compound	symmetry	case	method	remark	result	experimental value
CsSnBi	Pnma	temperature: 300	DFT (r2SCAN)	-	c-axis κ_lat at room temperature from first-principles Boltzmann transport (r²SCAN) 0.13 W/m·K	-
boron monoselenide	R3m	-	HSE06+D3	-	magnetic moment per atom 0.0 Bohr magnetons per atom	-
WOF2	I4/m	temperature: 300	Boltzmann equation in the hybrid HSE06	-	average phonon linewidth-to-frequency ratio at room temperature from the Boltzmann transport equation with HSE06 1.89 %; relative coherence contribution to the lattice thermal conductivity at room temperature (BTE, HSE06) 3.02 %	-
ZnGeCl4	P21/c	-	hybrid DFT (HSE06)	-	theoretical energy band gap 4.8 eV	-
LuCuZnAs2	P3m1	-	DFT (r2SCAN)	-	volume 19 Å3/atom	-
Cu2Ta3NbO11	Cc	-	r2SCAN+U	-	modulus of rigidity 61 GPa; Young's modulus E 164 GPa	-
Sc4PdAu5	P4/mmm	-	DFT (r2SCAN)	-	energy width of the hyperbolic regime 0.00 eV; C* 3; lightness in CIE L*a*b* colour space 69; redness (a*) 2; colour coordinate b* -2; minimum plasma frequency over polarization directions 4.19 eV	-
SrV4O9	P4/n	temperature: 300	Boltzmann equation in r2SCAN+U	without scattering by spins	Tr(κph)/3 at room temperature from the phonon Boltzmann equation at the r2SCAN+U level 7.35 W/m·K; lattice thermal conductivity κl along the lowest-conductivity direction, calculated with r²SCAN+U at room temperature 3.61 W/m·K; lattice thermal conductivity anisotropy κ_max/κ_min at room temperature (r2SCAN+U) 2.6	-
Rb2(SeH)I	R3m	-	r2SCAN+rVV10	-	theoretical energy band gap 3.6 eV	-
ordered Mg0.5Cd0.5Se2	P21/c	temperature: 600, bands: hse06, carriers: holes, doping: 19	phonons at Γ and the response to a field (r2SCAN+rVV10)	-	total (electronic + ionic) dielectric constant passed to AMSET 12.5; effective polar optical phonon energy ħω_po 22 meV	-
TaCoZn2	Fm-3m	(1 1 1) slab	DFT (r2SCAN)	perhaps lowered by a distortion	E_surf 1.2 J/m^2	-
Na2PdSe2	Cmc21	(010) surface	r2SCAN+rVV10	-	E_surf 0.6 J/m^2	-
NaPdAl4As2	R-3m	-	DFT (PBEsol)	-	bulk modulus K 56 GPa	-
TiNbV3Mo	R3m	-	DFT (PBEsol)	-	magnetic moment per atom 0.0 Bohr magnetons per atom	-
Co2Ga3	P-3m1	-	DFT (r2SCAN)	-	enthalpy of formation -0.2 eV atom⁻¹	-
anatase-type tin dioxide	-	-	hybrid DFT (HSE06)	-	theoretical Eg^dir 3.95 eV; theoretical band gap including spin-orbit coupling 3.47 eV; crystallographic density Dx 6.17 g/cm³; E_compound − E_competing phases 67 meV atom⁻¹	SnO2 (P42/mnm): band gap = 3.5 eV (approximate); SnO2 (cassiterite, P42/mnm): density = 7 g/cm³ (synthetic); SnO2 (rutile, P42/mnm): band gap = 3.8 eV (powder, UV-vis-NIR diffuse reflectance)
GeSi3C4	P-4m2	carriers: electrons	PBEsol, with HSE06's band energies	-	electron mobility μe along the most favorable axis, from full electron–phonon matrix elements 2500 cm²/Vs; in-plane (basal) mobility of electrons in a uniaxial crystal 1400 cm²/Vs; μn (∥ c) 2500 cm²/Vs; μ(m*_DOS/m0)^(3/2) for electrons 580 cm²/Vs; electron transport lifetime τtr 320 fs; magnitude of the thermoelectric power α for electron doping of 10¹⁸ cm⁻³ within that model 360 μV/K	-
BaSr2HgHf2Zr2O12	C2	temperature: 300	hybrid DFT (HSE06)	-	HSE06 lattice thermal conductivity along the most conductive direction at room temperature 1.84 W/m·K; orientation-averaged phonon thermal conductivity at room temperature excluding phonon-isotope scattering (BTE with the HSE06 hybrid functional) 1.59 W/m·K; four-phonon scattering rate normalized to the total rate for heat-carrying phonons at room temperature (BTE at the HSE06 level) 14.7 %; phonon mean free path at which the normalized cumulative κL reaches 0.5 (BTE with HSE06, T = 300 K) 3.5 nm; a-axis lattice thermal conductivity at room temperature (BTE, HSE06) 1.84 W/m·K; lattice thermal conductivity along the b axis at room temperature from the Boltzmann transport equation with HSE06 1.41 W/m·K	-
Ag3Au3Ge10P12	R3m	-	r2SCAN+rVV10	-	enthalpy of formation -0.1 eV atom⁻¹	-
FeBeGe	I4mm	-	DFT (r2SCAN)	-	magnetic moment per atom 0.0 Bohr magnetons per atom	-
BNH	Cm	-	r2SCAN+D4	-	modulus of rigidity 27 GPa; Young's modulus E 68 GPa	-
Ti3V2O6	C2/m	wavelength: 633, thickness: 10	DFT (r2SCAN)	-	average interband ε2 from 800 to 2500 nm 9.6	-
sodium indate	R-3m	-	hybrid DFT (HSE06)	-	theoretical Eg^dir 3.67 eV; theoretical band gap including spin-orbit coupling 3.59 eV	band gap = 3.9 eV (powder), optical gap = 3.85 eV (from a Tauc plot, at an unstated temperature, by diffuse reflectance, on a powder)
CrGeO3	P-31m	-	hybrid DFT (HSE06)	-	theoretical Eg^dir 4.70 eV	-